First-principles data

crystal; space group; case; method; V/N [Å³/atom]; experiment
TiAl; P-6m2; 3 + 3 superlattice; PET-OMat-S (machine-learned potential); 16.8; -
fluorite-type PtGa2; -; P = 4 GPa; PBEsol; 16.8; PtGa2 (Fm-3m) at ambient pressure: volume 17.21 Å³/atom (diffraction)
IrCuAl4; I422; -; PET-OMAD-S (machine-learned potential); 15.0; -
rhombohedral C; R-3m; under biaxial strain of -3% in the (0001) plane; r2SCAN+rVV10; 8.4; unstrained C (Fd-3m): volume 5.67 Å³/atom (diffraction)
W2AlN; P63/mmc; -; r2SCAN; 12.8; -
delafossite CuGaO2; -; -; LDA; 10.8; volume 11.32 Å³/atom (diffraction)
trigonal ordered ZnS0.5Se0.5; P3m1; under biaxial strain of -0.5% in the (0001) plane; MACE-MPA-0 (machine-learned potential); 21.8; -
half-Heusler LiAlSi; -; under biaxial strain of -2% in the (110) plane; MACE-MPA-0 (machine-learned potential); 16.8; unstrained LiAlSi (F-43m): volume 17.38 Å³/atom (diffraction)
3R-CaGe2; -; -; r2SCAN; 23.9; -
tetragonal LaC2; -; under biaxial strain of +1% in the (001) plane; SevenNet-0 (machine-learned potential); 17.4; unstrained LaC2 (I4/mmm): volume 16.95 Å³/atom (diffraction)
orthorhombic BaI2; Pnma; -; LDA; 38.9; volume 42.18 Å³/atom (diffraction)
cubic AuIn2; Fm-3m; ε_[001] = -1%, uniaxial; PBE; 24.7; unstrained AuIn2 (Fm-3m): volume 22.91 Å³/atom (diffraction)
CsCl-type LiAg; -; -; PBEsol; 15.0; volume 15.90 Å³/atom (diffraction)
matlockite-type PbFBr; -; -; PET-OMAD-S (machine-learned potential); 21.7; volume 22.10 Å³/atom (diffraction)
cubic NaH; Fm-3m; P = 12 GPa; r2SCAN; 10.4; NaH (Fm-3m) at ambient pressure: volume 14.53 Å³/atom (diffraction)
monoclinic B2NP; Cm; ε_[010] = +1.5%, uniaxial; LDA; 9.6; -